How well do first-principles methods describe palladosilicide (Pd2Si)?

### Volume
| source | value | notes |
|---|---|---|
| r2SCAN-L | 14.41 Å³/atom | calculated |
| DFT-r2SCAN | 14.11 Å³/atom | calculated |
| DFT-PBE | 14.43 Å³/atom | calculated |
| OFR2 | 13.97 Å³/atom | calculated |
| PBE0 | 13.99 Å³/atom | calculated |
| revTPSS | 13.84 Å³/atom | calculated |
| DFT-HSE06 | 13.98 Å³/atom | calculated |
| rSCAN | 14.14 Å³/atom | calculated |
| revPBE+D3 | 13.6 Å³/atom | calculated |
| DFT-PBEsol | 13.87 Å³/atom | calculated |
| HSEsol | 13.65 Å³/atom | calculated |
| DFT (LDA) | 13.56 Å³/atom | calculated |
| PET-MAD (a learned potential that was trained on r2SCAN), at its own relaxed structure and not DFT's | 14.14 Å³/atom | calculated |
| PET-OMAD-S (machine-learned potential) | 13.87 Å³/atom | calculated |
| lab | 13.94 Å³/atom | diffraction |